How well do first-principles methods describe Ru(NH3)4(HSO3)2 (P21/c)?

Volume
- calculated, r²SCAN+rVV10: 8.15 Å³/atom
- expt.: 8.57 Å³/atom (diffraction)